DFT results

Calculations on Ca2Ru4B2Sn3Si (I4mm, #107) with DFT (r2SCAN) yield a density of electronic states g(E) within roughly 0.4 eV on either side of the Fermi level of 0.307 states/eV per atom and an energy of mixing ΔE_mix (reference states: CaRu2BSi2 and CaRu2BSn2, both in space group P4/mmm) of 6.368 meV atom⁻¹.
With DFT (PBEsol), we obtain for a (1 0 0)-oriented surface of Pt2Ni (I4/mmm, #139) (film 4.1 angstroms in thickness) a surface energy per unit area of 2.42 J/m^2.
With DFT (PBEsol), we obtain for TaV3Mn4Co8 (Pm-3m, #221) an average volume per atom of 11.7 Å³/atom.
With hybrid DFT (HSE06), we obtain for a (0 1 0)-oriented surface of Sc6Au5Ag (Cmmm, #65) (film 14.3 angstroms in thickness) a density of electronic states g(E) within roughly 0.2 eV on either side of the Fermi level of 0.637 states/eV per atom.
Calculations on oxygen-site sulfur in Li5AuO4 (C2/m, #12) (1 of 16 replaced) with optB88-vdW (remark: doubtful: it includes the strain energy of another functional's geometry) yield a substitution energy E_sub of 2.52 eV.
In experiments on bulk Ca2Pb (Pnma), the band gap is 0.46 eV (temperature dependence of resistivity). Calculations on the (100) surface of Ca2Pb (Pnma) (18.4 Å film) with DFT (PBEsol) (remark: doubtful: the gap is so narrow that the bands may be crossed or inverted) yield a calculated minimum vertical band gap of 0.346 eV.
Calculations on a sheet of InSbSe3 with hybrid DFT (HSE06) yield a calculated maximum gap around the Fermi energy of 1.208 eV and a calculated electronic gap between occupied and empty levels of 1.208 eV.
With hybrid DFT (HSE06), we obtain for a (1 0 0)-oriented surface of In4GeS3 (Pmmn, #59) (film 8.3 angstroms in thickness) (remark: doubtful: this k-mesh is coarse for a metal) a vacuum work function of 3.90 eV.
Calculations on a (1 1 0)-oriented surface of Cu4As (I4/m, #87) (film 4.1 angstroms in thickness) with hybrid DFT (HSE06) yield a calculated band gap of 0.00 eV.
Calculations on Cs2Na2LiBr5 (C2/m, #12) with DFT (r2SCAN) yield a formation enthalpy of -1.93 eV/atom.
Calculations on Sn3GeO6 (R3) with rev-vdW-DF2 yield a median of the optical transition energies of 6.065 eV and an energy of mixing ΔE_mix (reference states: Sn2O3 and Ge2O3, both in space group R-3) of 39.42 meV atom⁻¹.
Calculations on Ag2SiSe3 (Cmc2_1, #36) with SevenNet-l3i5 (machine-learned potential) yield a B0 of 42 GPa.